Task: estimate the PBE+U result for GdTlIn₈Se₆ (I4/m).
Answer: magnetic moment 0.44 μB per atom

Q: What does PBE give for Li₅AgO₂S (P4/mmm) (uniaxial ε_[100] = +1.5%, ε⊥ = 0)?
A: The calculated band gap is 2.53 eV.

Q: What does PBE+D3 give for GaAlSb₂ (R3m) (+0.5% equibiaxial strain in (0001))?
A: The volume is 29.9 Å³ per atom.

Q: What does PBE give for TmNi3Al2 (P6/mmm)?
A: The volume is 14.8 Å³ per atom.

Q: What does PET-OMat-S (machine-learned potential) give for alpha-lithium aluminum oxide ([0001] axis strained uniaxially by +1%) (remark: without LO-TO splitting)?
A: The highest zone-center phonon is 698 cm⁻¹.

Task: estimate the GFN1-xTB (tight binding) result for 4H-germanium carbide (P6₃mc) (+2% equibiaxial strain in (0001)).
Answer: hole mass (harmonic mean over directions) 0.486 m_e, energy relative to the unstrained cell 11.39 meV/atom and mean in-plane stress, positive in tension 7.076 GPa

Q: What does WC give for ScNiP (F4̄3m)?
A: The hole mass (harmonic mean over directions) is 0.325 m_e.

Q: What does PBE give for rock-salt hafnium mononitride (pressure: 6 GPa)?
A: The density of states within about 0.2 eV of the Fermi level is 0.298 states/eV per atom and the mean Fermi velocity is 11.13 10⁵ m/s.

Task: estimate the r2SCAN result for wurtzite-derived zinc silicon nitride.
Answer: hole mass (harmonic mean over directions) 1.176 m_e

Q: What does rSCAN give for an isolated sheet of GeBi₂S₂Te₂ (under an in-plane biaxial strain of +1.5%) (remark: doubtful)?
A: The ionization energy is 5.49 eV.

Q: What does PBE give for Rb₂S₃ (rubidium trisulfide) (Cmc2₁)?
A: The calculated band gap is 1.30 eV.

Q: What does LAK give for K₂SnGeCl₆ (Pm) (+1.5% equibiaxial strain in (100))?
A: The calculated smallest direct gap is 3.428 eV.

Q: What does r2SCAN give for AgNiAu₂ (Pmm2) (pressure: 16 GPa)?
A: The lattice constant a is 2.773 Å, the lattice constant b is 4.424 Å, the lattice constant c is 4.753 Å, the density is 15.96 g/cm³ and the mean distance from the Au site to its 12 nearest neighbours is 2.742 Å.

Task: estimate the PET-OMat-S (machine-learned potential) result for InAlN2 (P3m1) (P3m1 order with 38% unlike pairs).
Answer: formation energy -0.59 eV per atom

Task: estimate the B3LYP result for ScAlPAs (Pmn2₁) (with the lattice vectors of InAlPAs).
Answer: calculated band gap 2.70 eV

Task: estimate the PET-OMAD-S (machine-learned potential) result for ScCdGe (P6₃mc) (remark: without LO-TO splitting).
Answer: highest zone-center phonon 232 cm⁻¹

Q: What does PBE+U give for EuCo₄Ni₆Si₂ (P4/nmm)?
A: The volume is 12.2 Å³ per atom.

Task: estimate the PW91 result for cubic barium tin oxide (Pm3̄m).
Answer: volume 14.6 Å³ per atom
In experiments on it, the volume is 13.87 Å³/atom (diffraction).

Task: estimate the PET-OMat-S (machine-learned potential) result for TiTaWCo₉ (P3m1) (remark: without LO-TO splitting).
Answer: highest zone-center phonon 279 cm⁻¹

Q: What does PBEsol give for PdCuNiSn (F4̄3m) (pressure: 5 GPa)?
A: The density of states within about 0.2 eV of the Fermi level is 0.473 states/eV per atom and the mean Fermi velocity is 7.353 10⁵ m/s.

Q: What does PBEsol give for CaF2-type platinum dialuminide?
A: The volume is 17.3 Å³ per atom.
Experimentally, it has a volume of 17.20 Å³/atom (diffraction).

Task: estimate the CHGNet 0.3.0 (machine-learned potential) result for cubic potassium niobium oxide (-1% equibiaxial strain in (001)).
Answer: volume 13.2 Å³ per atom
Experiment gives unstrained KNbO3 (P4mm) a volume of 12.98 Å³/atom (diffraction).

Q: What does PBE+D3(BJ) give for InTe (indium monotelluride) (P6̄m2) (-1.5% equibiaxial strain in (0001))?
A: The volume is 34.1 Å³ per atom.
In experiments on unstrained InTe (Fm-3m), the volume is 29.22 Å³/atom (diffraction).

Q: What does PBE give for Cu2PbO2 (C2/c) (remark: doubtful)?
A: The hole mass (harmonic mean over directions) is 1.471 m_e.